DFT results

Compound; Symmetry; Case; Method; Calculated band gap E_g [eV]; measured
Ti2Ta2Ru5Al; Amm2; -; r2SCAN; 0.0; -
alpha-GeTe; -; -; PBE; 0.5; optical gap 0.5 eV
BaHfO6PbZr; Pmmm; -1% uniaxial strain along [010]; rSCAN; 3.9; -
Li5AgO2S; P4/mmm; +1.5% uniaxial strain along [100]; PBE0@PBE; 4.2; -
awaruite (FeNi3); -; -4.5% biaxial strain in the (001) plane; r2SCAN; 0.0; -
AgAsO3; R3m; -; GW (G0W0 from PBE); 1.5; -
ordered W0.8Mo0.2N; Cm; -; PW91; 0.0; -
tetragonal PbTiO3; P4mm; -; HSE06; 3.1; -
ordered In0.5Ga0.25Al0.25N; P3m1; -; LDA; 0.4; -
hexagonal GaN; -; +1.5% biaxial strain in the (0001) plane; HSE06@PBE; 2.7; unstrained GaN (2H, P63mc): band gap 3.44 eV (direct)
LuNaSSe; I4_1md; -; PBEsol; 1.9; -
AsB; -; 2D slab; LDA; 0.7; -
Au2CdGeO4; P-3m1; -; r2SCAN; 0.0; -
ordered NaTa0.5Nb0.5O3; R3; +1% biaxial strain in the (0001) plane; HSE06@PBE; 4.4; -
Br6Cs2PbZn; Pmm2; -; HSE06@PBE; 2.4; -
ordered W0.5Mo0.5N; P3m1; +5.4% shear strain between [11-20] and [1-100]; revTPSS; 0.0; -
hexagonal LaCl3; P63/m; -; r2SCAN; 4.4; band gap 7.0 eV
CuPt-ordered In0.5Al0.5P; R3m; -; PBE; 1.4; In0.5Al0.5P (alloy, F-43m): smallest direct gap 2.61 eV (film, 6e+17 carriers per cm³, p-type cladding layer in laser structure, photoreflectance)
zinc-blende GaP; F-43m; -; GW (G0W0 from LDA); 2.3; band gap 2.24 eV (p-type)
MnBi2Se4; C2/m; -1.5% biaxial strain in the (001) plane; HSE06; 1.2; -
Co2Zr; Fd-3m; -; AM05; 0.0; -
AlAsO4; I-4; -; PBE+D3(BJ); 4.4; -
BiRuFe2O6; R3; -; WC; 0.0; -
ordered In1.5Ga0.5O3; R3; -; PW91; 1.2; -